{"formula": "vacancy-ordered double perovskite cesium platinum iodide", "xc": "SevenNet-0 (machine-learned potential)", "average volume per atom [Å3/atom]": 44.8, "measured": "volume 40.73 Å³/atom (diffraction)"}
{"formula": "L12 HfRh3", "case": "(001) plane strained biaxially by -1.2%", "xc": "MACE-MPA-0 (machine-learned potential)", "average volume per atom [Å3/atom]": 15.3, "measured": "unstrained HfRh3 (Pm-3m): volume 14.96 Å³/atom (diffraction)"}
{"formula": "2H-silicon", "case": "under 2 GPa pressure", "xc": "PBEsol", "average volume per atom [Å3/atom]": 19.6, "measured": "Si (Fd-3m) at ambient pressure: volume 20.02 Å³/atom (298 K, diffraction)"}
{"formula": "ordered Sc0.5In0.5N", "sg": "P3m1", "case": "(0001) plane strained biaxially by -2%", "xc": "PBE", "average volume per atom [Å3/atom]": 15.0}
{"formula": "B2 TiRu", "sg": "Pm-3m", "case": "under 4.5 GPa pressure", "xc": "r2SCAN", "average volume per atom [Å3/atom]": 14.1, "measured": "TiRu (Pm-3m) at ambient pressure: volume 14.47 Å³/atom (diffraction)"}
{"formula": "zinc-blende BeSe", "sg": "F-43m", "case": "at 3 GPa", "xc": "GFN1-xTB (tight binding)", "average volume per atom [Å3/atom]": 16.5}
{"formula": "Sc2BC2", "sg": "I4/mmm", "xc": "LDA", "average volume per atom [Å3/atom]": 11.3}
{"formula": "beryllium carbide", "sg": "Fm-3m", "case": "+0.8% [111] uniaxial strain", "xc": "rSCAN", "average volume per atom [Å3/atom]": 6.7, "measured": "unstrained Be2C (Fm-3m): volume 6.77 Å³/atom (diffraction)"}
{"formula": "ordered W0.5Mo0.5N", "sg": "Pmm2", "xc": "r2SCAN", "average volume per atom [Å3/atom]": 10.1}
{"formula": "B1 cadmium selenide", "xc": "r2SCAN", "average volume per atom [Å3/atom]": 23.1, "measured": "CdSe (P63mc): volume 28.05 Å³/atom (diffraction)"}
{"formula": "bct Sn", "sg": "I4/mmm", "xc": "PBEsol", "average volume per atom [Å3/atom]": 26.4, "measured": "volume 29.51 Å³/atom (diffraction)"}
{"formula": "Li2PtAl", "sg": "F-43m", "xc": "PBEsol", "average volume per atom [Å3/atom]": 13.5, "measured": "volume 13.47 Å³/atom (diffraction)"}
{"formula": "hcp osmium", "case": "(0001) plane strained biaxially by -0.8%", "xc": "r2SCAN", "average volume per atom [Å3/atom]": 13.8, "measured": "unstrained Os (P63/mmc): volume 13.99 Å³/atom (diffraction)"}
{"formula": "rock salt lithium fluoride", "case": "under 20 GPa pressure", "xc": "r²SCAN+D3(BJ)", "average volume per atom [Å3/atom]": 6.8, "measured": "LiF (Fm-3m) at ambient pressure: volume 8.17 Å³/atom (diffraction)"}
{"formula": "Cd2SSe", "sg": "P-4m2", "case": "-0.8% biaxial strain in the (001) plane", "xc": "PBE", "average volume per atom [Å3/atom]": 27.5}
{"formula": "TiSb2", "sg": "I4/mcm", "xc": "rev-vdW-DF2", "average volume per atom [Å3/atom]": 21.6, "measured": "volume 21.42 Å³/atom (293 K, diffraction)"}
{"formula": "lithium oxide", "sg": "Fm-3m", "case": "(001) plane strained biaxially by -2%", "xc": "LDA", "average volume per atom [Å3/atom]": 7.3, "measured": "unstrained Li2O (Fm-3m): volume 8.22 Å³/atom (diffraction)"}
{"formula": "CaNi2P2", "sg": "I4/mmm", "xc": "PBE", "average volume per atom [Å3/atom]": 14.4}
{"formula": "Li5Mg3", "sg": "Cmmm", "xc": "LAK", "average volume per atom [Å3/atom]": 20.2}
{"formula": "fcc platinum", "xc": "PBE", "average volume per atom [Å3/atom]": 15.6, "measured": "volume 15.09 Å³/atom (diffraction)"}
{"formula": "NaPd", "sg": "Fd-3m", "xc": "PBEsol", "average volume per atom [Å3/atom]": 17.5}
{"formula": "zinc-blende ZnS", "sg": "F-43m", "case": "+1.6% biaxial strain in the (001) plane", "xc": "LDA", "average volume per atom [Å3/atom]": 18.9, "measured": "unstrained ZnS (F-43m): volume 19.84 Å³/atom (diffraction)"}
{"formula": "Cd3SnTe4", "sg": "P4/mmm", "xc": "PBE", "average volume per atom [Å3/atom]": 29.6}
{"formula": "rock salt calcium sulfide", "case": "(001) plane strained biaxially by +0.75%", "xc": "PBEsol", "average volume per atom [Å3/atom]": 22.6, "measured": "unstrained CaS (Fm-3m): volume 23.03 Å³/atom (diffraction)"}